We ran HSE06 on Mg2CdZn2Se5 (#160) and found that its minimum optical phonon frequency ω_min at the Γ point (imaginary modes negative) is 28.24 1/cm. We ran r2SCAN on SrZn3In (#107) (remark: without LO-TO splitting) and found that its top zone-centre optical mode is 172 1/cm. We ran HISS on In4GaAs5 (#160) and found that its theoretical smallest direct gap is 0.605 eV. Experiment gives In0.8Ga0.2As (alloy, zinc blende, F-43m) a band gap of 0.56 eV (film, 77 K, photoluminescence). We ran HSE06 on YAg4In (F-43m) and found that its theoretical bandgap energy is 0.00 eV. We ran HSE06 on ScO2 (scandium dioxide) (#12) and found that its cell parameter a is 6.552 angstrom, its lattice constant b is 3.364 angstrom, its unit-cell edge length c is 5.742 angstrom, its mass density is 4.060 g/cm³, its mean nearest-neighbor separation is 1.882 angstrom and its lattice parameter β (conventional cell) is 95.73 deg. We ran HSE03 on Sn6SiS2O6 (#160) and found that its theoretical bandgap energy is 2.10 eV. When WPt3Cu2 (#123) is calculated with r²SCAN+SOC, the near-Fermi-level density of states (DOS, window half-width ≈ 0.2 eV) is 0.572 states/eV per atom. When tetragonal AISe (biaxial ε∥ = +0.5%, (110) plane) is calculated with HSE06, the theoretical smallest direct gap is 0.952 eV, the ΔE vs. the undeformed cell is 0.330 meV atom⁻¹ and the mean in-plane stress σ∥ (positive = tensile) is 0.371 GPa. When unstrained AgInSe2 (chalcopyrite, I-42d) is measured, the band gap is 1.24 eV. When Mn3Te4 (#166) is calculated with vdW-DF-C09, the total magnetic moment per atom is 1.83 Bohr magnetons per atom. We ran HISS on HfTa3Nb4 (#123) and found that its theoretical bandgap energy is 0.00 eV. When Al2Te2BrI (Cm) is calculated with r²SCAN+D3(BJ), the harmonic mean of the directional hole effective masses is 0.591 m0. When TaNbSiC3 (P3m1) is calculated with SCAN+rVV10, the E_f is 0.01 eV/atom. We ran BLYP on In3Al2N3As2 (#160) and found that its volume is 19.4 Å^3/atom. When CSi3 (P-6m2) is calculated with MEAM (force field) (remark: without LO-TO splitting), the top zone-centre optical mode is 833 1/cm. When CsLiS2 (Imm2) is calculated with SevenNet-0 (machine-learned potential), the modulus of rigidity (Hill average) is 2.95 GPa, the E_Hill is 8.10 GPa, the Poisson's ratio (Hill) is 0.372, the polycrystalline longitudinal elastic wave velocity vl is 2.559 km/s, the polycrystalline transverse sound velocity is 1.156 km/s and the Debye temperature ΘD from the average sound velocity is 115.1 K. We ran HSE06 on MgGd3O (#221) (remark: not the ground state) and found that its near-Fermi-level density of states (DOS, window half-width ≈ 0.2 eV) is 0.609 states/eV per atom, its DOS spin polarization near EF is -17.58 %, its modulus of rigidity (Hill average) is 38.23 GPa, its E_Hill is 95.94 GPa, its C11 is 105.2 GPa and its C12 is 45.21 GPa. When Ga2AlAsSe2S (Cm) is calculated with PBEsol, the electron effective mass m* is 0.12 m0. When Cs2S (caesium sulphide) (#225) is calculated with rSCAN, the volume is 45.3 Å^3/atom. As measured, Cs2S (Pnma) has a volume of 39.93 Å³/atom (diffraction). When Sc2BaSnO6 (R3) is calculated with LAK (remark: doubtful), the harmonic mean of the directional hole effective masses is 3.050 m0. When ZrSeTe (P63mc) is calculated with r²SCAN+D3(BJ) (remark: without LO-TO splitting), the top zone-centre optical mode is 239 1/cm. When LaCuZn2 (#160) is calculated with vdW-DF-C09, the theoretical bandgap energy is 0.00 eV. When MgZnO2 (R3m) (at 2.5 GPa) is calculated with r2SCAN, the lattice thermal conductivity at room temperature, averaged over x, y and z is 45.40 W/(m K), the κL perpendicular to c at room temperature is 50.75 W/(m K), the lattice thermal conductivity in the c direction at room temperature is 34.70 W/(m K) and the average κL at room temperature (isotopically pure) is 49.88 W/(m K). When PdAl4Si (#141) is calculated with HSE06, the theoretical bandgap energy is 0.00 eV. We ran WC on Mg3Zn2Cu (#65) and found that its near-Fermi-level density of states (DOS, window half-width ≈ 0.2 eV) is 0.290 states/eV per atom.